Computed values

r²SCAN predicts that a neutral Se vacancy in Hg3S2Se (space group Cm) (36-atom cell) has a theoretical widest gap near the Fermi level of 0.645 eV and a theoretical gap between filled and empty levels of 0.645 eV. HSE06+D3(BJ) predicts that V_{Se}⁰ (site 1 of 5) in ordered Ga₀.₈₇₅Al₀.₁₂₅Se₀.₆₂₅S₀.₃₇₅ (space group P3m1) (48-atom cell) has a theoretical widest gap near the Fermi level of 1.222 eV and a theoretical gap between filled and empty levels of 1.222 eV. vdW-DF3-opt1 predicts that Br_{Cl} in SnClI (space group Pnma) (1 in 8) has a theoretical widest gap near the Fermi level of 2.157 eV and a theoretical gap between filled and empty levels of 2.157 eV. HSE06 predicts that Hᵢ⁰ in KHBr₂ (space group P6₃/mmc) (32-atom cell) (remark: doubtful: two programs disagree under PBEsol) has a theoretical widest gap near the Fermi level of 3.124 eV, a theoretical gap between filled and empty levels of 2.023 eV, a net spin moment of the cell of 1 μB and a largest spin moment on one atom of 0.423 μB. r²SCAN0 gives P_{S} (site 1 of 3) in ordered Mg₀.₇₅Hg₀.₂₅S (space group Pmn2₁) (1 in 16) (remark: doubtful) a theoretical widest gap near the Fermi level of 2.429 eV. HSE06 gives Zn substituting for S (site 2 of 3) in V5S8 (space group C2/m) (1 in 16) a theoretical widest gap near the Fermi level of 0.354 eV, a theoretical gap between filled and empty levels of 0.354 eV, a net spin moment of the cell of 20 μB and a largest spin moment on one atom of 2.270 μB. PBE0 gives Sr₂GeO₄ (strontium orthogermanate) (space group I4/mmm) a theoretical widest gap near the Fermi level of 5.388 eV and a theoretical gap between filled and empty levels of 5.388 eV. HSE12s gives P_{O} (4-fold site) in Mg₂V₂O₇ (magnesium pyrovanadate) (space group C2/m) (1 in 21) a theoretical widest gap near the Fermi level of 1.605 eV, a theoretical gap between filled and empty levels of 1.605 eV, a net spin moment of the cell of 1 μB and a largest spin moment on one atom of 0.366 μB. HSE06 gives Pb_{Ti} in ramsdellite titanium dioxide (1 in 8) a theoretical widest gap near the Fermi level of 3.639 eV and a theoretical gap between filled and empty levels of 3.639 eV. In the lab, undoped TiO2 (phase not stated) shows a band gap of 3.2 eV (bulk). r²SCAN gives Pb₇F₁₂Cl₂ (space group P-6) a theoretical widest gap near the Fermi level of 4.684 eV and a theoretical gap between filled and empty levels of 4.684 eV. HSE06 predicts that Sb_{Si} in YSiO (space group R-3m) (1 in 14) has a theoretical widest gap near the Fermi level of 1.179 eV and a theoretical gap between filled and empty levels of 0.000 eV. MGGAC predicts that Mg substituting for Li (next to 4 Li and 4 Si) in Li2ZnSi (space group F-43m) (1 in 16) has a theoretical widest gap near the Fermi level of 0.465 eV and a theoretical gap between filled and empty levels of 0.000 eV. HISS predicts that In_{Cu} in wurtzite-stannite copper zinc silicon selenide (1 in 8) has a theoretical widest gap near the Fermi level of 1.536 eV and a theoretical gap between filled and empty levels of 1.536 eV. In the lab, Cu2ZnSiSe4 (Pmn21) shows a band gap of 2.35 eV (roughly, a direct gap, at room temperature, by electrolyte electroreflectance, on a single crystal). HISS+SOC predicts that Cu₂ZnSiSe₂Te₂ (space group C2) has a theoretical widest gap near the Fermi level of 1.716 eV and a theoretical gap between filled and empty levels of 1.716 eV. HISS gives V_{P}⁰ (site 4 of 4) in B₃P₂Sb (space group P3m1) (48-atom cell) (remark: doubtful: the cell, or its vacuum, may be too small for this result) a theoretical widest gap near the Fermi level of 0.794 eV, a theoretical gap between filled and empty levels of 0.794 eV and a largest spin moment on one atom of 0.385 μB. HSE06 gives Rhᵢ⁰ in LiRhSe₂ (space group P-3m1) (36-atom cell) a theoretical widest gap near the Fermi level of 0.378 eV and a theoretical gap between filled and empty levels of 0.000 eV. PBEsol predicts that Mg3BN3 (space group P63/mmc) has a theoretical widest gap near the Fermi level of 1.304 eV and a theoretical gap between filled and empty levels of 1.304 eV. HSE06 predicts that V_{Ga}⁰ (site 3 of 3) in InGa₅P₆ (space group P2) (24-atom cell) has a theoretical widest gap near the Fermi level of 1.700 eV and a theoretical gap between filled and empty levels of 0.000 eV. B3PW91 predicts that Pb_{Bi} in LaBiO₂Te (space group I4mm) (1 in 5) has a theoretical widest gap near the Fermi level of 1.611 eV and a theoretical gap between filled and empty levels of 0.000 eV. PBEsol gives V_{I}⁰ (site 1 of 4) in CdI₃ (space group C2) (32-atom cell) a theoretical widest gap near the Fermi level of 1.175 eV and a theoretical gap between filled and empty levels of 0.000 eV. DSH predicts that a neutral P vacancy in Y3PO3 (space group P-1) (28-atom cell) has a theoretical widest gap near the Fermi level of 0.528 eV and a theoretical gap between filled and empty levels of 0.000 eV. OFR2 predicts that Zn_{Al} (site 3 of 4) in ordered Ga₀.₂Al₀.₈P₀.₄As₀.₆ (space group Cm) (1 in 12) has a theoretical widest gap near the Fermi level of 1.574 eV and a theoretical gap between filled and empty levels of 0.000 eV. HSE06 gives Sn_{Sb} in GaAl₂P₂Sb (space group Imm2) (1 in 5) a theoretical widest gap near the Fermi level of 1.018 eV and a theoretical gap between filled and empty levels of 0.000 eV. r²SCAN+rVV10 gives CdGa₂SnAs₄ (space group I-42m) a theoretical widest gap near the Fermi level of 0.207 eV and a theoretical gap between filled and empty levels of 0.207 eV.